Calculated properties

When MoGeO2 in #166 is calculated with SevenNet-0 (machine-learned potential) (remark: doubtful: it relaxed to a cell whose proportions differ from the given one's by over 8%; without LO-TO splitting), the highest phonon wavenumber at q = 0 (without LO–TO splitting) is 578 cm-1.
When In3Ga2P5 in #119 is calculated with DFT-PBEsol (remark: without LO-TO splitting), the highest phonon wavenumber at q = 0 (without LO–TO splitting) is 353 cm-1.
When VAl2 in #65 is calculated with PET-OMat-S (machine-learned potential) (remark: without LO-TO splitting), the highest phonon wavenumber at q = 0 (without LO–TO splitting) is 377 cm-1.
We ran HSEsol on BaIrGeO6 in #149 (remark: not the ground state; without LO-TO splitting) and found that its highest phonon wavenumber at q = 0 (without LO–TO splitting) is 771 cm-1.
We ran DFT (LDA) on O in #63 (remark: without LO-TO splitting) and found that its highest phonon wavenumber at q = 0 (without LO–TO splitting) is 1618 cm-1.
We ran MACE-MPA-0 (machine-learned potential) on SrNiAuCd in #160 (remark: without LO-TO splitting) and found that its highest phonon wavenumber at q = 0 (without LO–TO splitting) is 162 cm-1.
We ran DFT-PBEsol on CaSnP2O8 in #12 (remark: without LO-TO splitting) and found that its highest phonon wavenumber at q = 0 (without LO–TO splitting) is 1191 cm-1.
We ran DFT-PBEsol on NbCo2Cu in #225 (remark: without LO-TO splitting) and found that its highest phonon wavenumber at q = 0 (without LO–TO splitting) is 251 cm-1.
We ran MACE-MPA-0+D3(BJ) (machine-learned potential) on zinc-blende ZnSe in F-43m (at 0.5 GPa) (remark: without LO-TO splitting) and found that its highest phonon wavenumber at q = 0 (without LO–TO splitting) is 208 cm-1. Measurements on ZnSe (zinc blende, F-43m) at ambient pressure find a highest zone-centre phonon of 205 cm⁻¹ (powder, 300 K, Raman scattering).
When InAu2Sb in #166 (uniaxial [1-100] strain of +1.6%) is calculated with hybrid DFT (HSE06) (remark: without LO-TO splitting), the highest phonon wavenumber at q = 0 (without LO–TO splitting) is 120 cm-1.
When Ba2Bi2O5 in #46 is calculated with DFT-PBEsol (remark: without LO-TO splitting), the highest phonon wavenumber at q = 0 (without LO–TO splitting) is 562 cm-1.
We ran DFT-PBEsol on Zn4S2SeTe in #6 (+1.6% axial strain along [100] at fixed cross-section) (remark: without LO-TO splitting) and found that its highest phonon wavenumber at q = 0 (without LO–TO splitting) is 304 cm-1.
We ran PET-OMat-S (machine-learned potential) on Ti3RuCd2 in #123 (remark: without LO-TO splitting) and found that its highest phonon wavenumber at q = 0 (without LO–TO splitting) is 291 cm-1.
When B6P2AsSb3 in #156 is calculated with DFT (r2SCAN) (remark: without LO-TO splitting), the highest phonon wavenumber at q = 0 (without LO–TO splitting) is 775 cm-1.
When Zn6S3Se2Te in #156 (+1.5% (0001) biaxial strain, out-of-plane dimension fixed) is calculated with DFT-PBEsol (remark: without LO-TO splitting), the highest phonon wavenumber at q = 0 (without LO–TO splitting) is 318 cm-1.
When Ni5CuAl4 in #123 is calculated with PET-OMat-S (machine-learned potential) (remark: without LO-TO splitting), the highest phonon wavenumber at q = 0 (without LO–TO splitting) is 353 cm-1.